Calculated properties

Task: estimate the PET-MAD-S 1.6 (machine-learned potential) result for RhTi2 (space group I4/mmm) (-3% uniaxial strain parallel to [001]).
Answer: lowest optical-branch frequency at the BZ center (negative for an imaginary mode) 191.3 cm^-1

Task: estimate the r²SCAN+rVV10 result for PdRhO2 delafossite.
Answer: electronic DOS in a window of about ±0.4 eV centered on the Fermi energy 0.206 states/eV per atom

Task: estimate the HSE06 result for Ta2Nb2CN (space group Imm2).
Answer: computed electronic band gap 0.00 eV

Task: estimate the HSE06 result for GaPdCaGe (space group R3m).
Answer: electronic DOS in a window of about ±0.2 eV centered on the Fermi energy 0.373 states/eV per atom and mean magnitude of the group velocity on the Fermi surface 6.975 10⁵ m/s

Task: estimate the r2SCAN result for Pt2Mo5Nb (space group P-4m2).
Answer: electronic DOS in a window of about ±0.2 eV centered on the Fermi energy 1.092 states/eV per atom

Q: What does PBEsol give for Ca5TeSe4 (space group Immm)?
A: The transverse elastic wave velocity in the polycrystal is 2.828 km/s and the elastic Debye temperature θ_D is 313.0 K.

Q: What does DD-r²SCANH give for CuAgCdGeS2Te2 (space group P1)?
A: The computed electronic band gap is 1.00 eV.

Task: estimate the r2SCAN result for BiScO3 (space group Cc) (biaxial ε_∥ = +1.5%, (100) plane).
Answer: V/N 14.1 Å³ per atom
Experiment gives unstrained BiScO3 (C2) a volume of 13.73 Å³/atom (diffraction).

Q: What does HSE06+D3(BJ) give for Ti2HfS6 (space group P-31m)?
A: The computed electronic band gap is 0.75 eV.

Task: estimate the r2SCAN result for Zn2PBr (space group I-42d).
Answer: electron effective mass m* 0.18 m_0

Task: estimate the HSE06 result for Cr2N (space group P63/mmc).
Answer: lowest optical-branch frequency at the BZ center (negative for an imaginary mode) -168.7 cm^-1

Q: What does WC give for PdAuZrMg (space group F-43m)?
A: The lowest optical-branch frequency at the BZ center (negative for an imaginary mode) is 83.59 cm^-1.

Q: What does PBEsol give for Rh3RuSr8 (space group Pm-3m)?
A: The density is 4.986 g/cc, the average nearest-neighbour interatomic distance is 3.100 Å, the lattice constant a is 7.179 Å and the mean bond length between the Rh site and its 8 nearest neighbours is 3.113 Å.

Task: estimate the HSE06+D3(BJ) result for VTiS4 (space group P2/m).
Answer: total magnetic moment per atom 0.17 Bohr magnetons per atom

Task: estimate the r2SCAN result for FrAt (space group Pm-3m).
Answer: V/N 55.1 Å³ per atom

Q: What does r²SCAN+SOC give for Ga2InRu6Hf3 (space group Immm)?
A: The formation enthalpy is -0.59 eV/atom.